compound	symmetry	measured	theory	remark	calculated energy band gap [eV]
rhombohedral NaAuF<sub>2</sub> (sodium gold fluoride)	R-3m, No. 166	-	HSE06 hybrid DFT	-	2.84
aragonite-type strontium carbonate	-	-	HSE06 hybrid DFT	-	6.45
monoclinic LiAsTe<sub>2</sub>	C2/c, No. 15	-	HSE06 hybrid DFT	-	0.57
triclinic Hg<sub>3</sub>Ge<sub>3</sub>Si<sub>5</sub>O<sub>17</sub>	P1, No. 1	-	r2SCAN meta-GGA	-	2.55
cubic Ca<sub>3</sub>SnS<sub>4</sub> (calcium tin sulfide)	Pm-3m, No. 221	-	HSE06 hybrid DFT	-	0.34
orthorhombic RbLu<sub>2</sub>F<sub>7</sub> (rubidium lutetium fluoride)	Cmmm, No. 65	-	r2SCAN meta-GGA	-	7.29
M-fergusonite samarium niobate	-	band gap = 4.95 eV (monoclinic fergusonite, powder, UV-vis diffuse reflectance)	HSE06 hybrid DFT	4f levels left out	5.25
SiAsH	P3m1	-	HSE06 hybrid DFT	-	2.67
GaAlN2	Pmn21	-	HSE06 hybrid DFT	-	4.04
monoclinic lithium metatitanate	-	-	DD-r²SCANH	-	5.75
half-Heusler ScNiBi	-	-	r²SCAN+rVV10	-	0.26
rhombohedral CaBiBr<sub>2</sub> (calcium bismuth bromide)	R-3m, No. 166	-	r²SCAN+rVV10	-	0.96
orthorhombic PbHfS<sub>3</sub> (lead hafnium sulfide)	Pnma, No. 62	-	r²SCAN+rVV10	-	1.58
trigonal Ba<sub>4</sub>Bi<sub>3</sub>Po<sub>5</sub>	P-3m1, No. 164	-	r²SCAN+rVV10	-	0.00
tetragonal Na<sub>5</sub>Y<sub>4</sub>Si<sub>4</sub>O<sub>16</sub>F	I-4, No. 82	-	HSE06 hybrid DFT	-	6.69
tetragonal Li<sub>2</sub>ZnS<sub>2</sub> (lithium zinc sulfide)	P-4m2, No. 115	-	HSE06 hybrid DFT	-	3.86
Bi2Ti2Po2S3	P-6m2	-	rev-vdW-DF2	-	0.00
hexagonal Li<sub>4</sub>(BH<sub>4</sub>)Cl<sub>3</sub>	P6<sub>3</sub>cm, No. 185	-	HSE06 hybrid DFT	-	7.54
orthorhombic ThPS	Imma, No. 74	ThPS (P4/nmm): band gap = 0 eV (metallic, no gap)	HSE06 hybrid DFT	-	0.00
rubidium titanium fluoride (RbTiF5)	Pmmn	-	HSE06 hybrid DFT	-	6.27
orthorhombic Na<sub>3</sub>AlP<sub>2</sub> (sodium aluminum phosphide)	Ibam, No. 72	-	r²SCAN+rVV10	-	1.85
PtO2	C2/m	PtO2 (P-3m1): band gap = 1.3 eV (film, optical)	HSE06 hybrid DFT	-	2.27
tetragonal KNa<sub>2</sub>VO<sub>4</sub> (potassium sodium vanadium oxide)	I-42m, No. 121	-	HSE06 hybrid DFT	-	5.55
hexagonal BaPb<sub>2</sub>Cl<sub>6</sub> (barium lead chloride)	P-62m, No. 189	-	an optimally tuned hybrid with spin-orbit coupling	-	4.61